Calculated properties

Calculations on tetragonal barium orthogermanate in I4/mmm (+2% strain along [001], no Poisson relaxation) with HSE06 yield a theoretical band gap of 4.1 eV.
With HSE06, we obtain for tetragonal BrCl3CsMgRb in I4mm a unit cell dimension a of 5.087 Å, a unit-cell edge length c of 17.35 Å, a calculated density of 3.173 g/cm³, an avg. NN distance r_NN of 2.824 Å, a shortest Mg–neighbor distance in the first coordination shell of 2.470 Å and a maximum distance from Mg to its first-shell neighbors of 2.717 Å.
Calculations on monoclinic ordered Rb0.75Na0.25I2 in Cm with DD-RSH-CAM+SOC yield a theoretical band gap of 2.2 eV.
With vdW-DF2, we obtain for tetragonal MoNW in P4/nmm a volume per atom of 13 Å³ per atom.
Calculations on orthorhombic AlCo3W2 in Cmmm (-3.6% (001) biaxial strain) with PET-OMat-S (machine-learned potential) yield a lowest zone-centre optic mode frequency (negative when imaginary) of 65.57 cm^-1.
With r2SCAN+D3(BJ), we obtain for orthorhombic ClIO2Tl2 in Pmm2 (+3.6% (001) biaxial strain) a total energy per atom referenced to zero strain of 20.29 meV per atom and a mean biaxial stress (tension positive) of 3.752 GPa.
With r2SCAN+D3(BJ), we obtain for trigonal Cd2Se3Zn in P3m1 (-3% strain along [0001], no Poisson relaxation) a theoretical direct band gap of 1.210 eV. Experiment gives unstrained Cd2Se3Zn (alloy, P63mc) a band gap of 1.99 eV (295 K, photoluminescence).
Calculations on Be2Cu in Fd-3m with r²SCAN yield a formation enthalpy of -0.2 eV per atom.